Computed values

Compound & Space group & System & Functional & Calculated electronic band gap [eV] & measured \\
\hline
Be$_{3}$Sc$_{2}$Zn & P6$_{3}$/mmc & - & r2SCAN & 0.00 & - \\
Mg3GaN3 & P2/m & - & HSEsol & 2.78 & - \\
GeO$_{5}$Sc$_{2}$ & C2/c & - & HSE06 & 6.18 & - \\
N$_{4}$WZn$_{3}$ & Pmn2$_{1}$ & - & HSE06 & 3.83 & band gap = 4.0 eV (powder, diffuse reflectance) \\
In2AlN3 & Cmc21 & - & evGW0 & 2.30 & - \\
Sb2Se5 & P21 & - & HSE06 & 0.76 & - \\
ordered Ga$_{0.2}$Al$_{0.8}$P & Imm2 & - & HSE06 & 2.27 & - \\
BaOsIrB2 & I-4m2 & - & r2SCANh & 0.00 & - \\
BaMg$_{3}$O$_{12}$TlV$_{3}$ & C2/c & - & an optimally tuned hybrid with spin-orbit coupling & 4.97 & - \\
Hg3AlSn2F9 & C2/m & - & B3LYP & 3.43 & - \\
ilmenite-type zinc metatitanate & - & - & G0W0 with spin-orbit coupling & 5.17 & band gap = 3.06 eV \\
S$_{3}$SiZn & P4$_{2}$/mnm & start: r²SCAN & GW (G0W0 from r2SCAN) & 4.76 & - \\